Computed values

Compound & Symmetry & Case & Theory & Remark & Result & experimental value \\
\hline
Heusler NbCo2Al & Fm-3m & - & DFT-LDA & - & DOS near E$_F$ (about ±0.2 eV) 0.733 states/eV per atom; average electron speed at the Fermi level 2.285 10⁵ m/s; electron spin polarization in an energy window around E$_F$ 3.80 %; largest single-site spin moment (m$_{max}$) 0.847 μB & ordered moment = 0.67 μB (for Co) \\
Fe3Co2 & I4/mmm & (001) surface, 14.1 Å film & DFT-LDA & - & DOS near E$_F$ (about ±0.2 eV) 1.045 states/eV per atom; electron spin polarization in an energy window around E$_F$ -60.04 %; largest single-site spin moment (m$_{max}$) 2.811 μB & - \\
tetragonal Nb$_5$Cu (101) & P4/mmm, #123 & 12.4-Å-thick slab & r2SCAN meta-GGA & - & DOS near E$_F$ (about ±0.2 eV) 0.953 states/eV per atom & - \\
SrMgAg$_5$ & - & (100)-cut slab, thickness: approx. 7 Å & r2SCAN meta-GGA & doubtful & DOS near E$_F$ (about ±0.2 eV) 0.340 states/eV per atom & - \\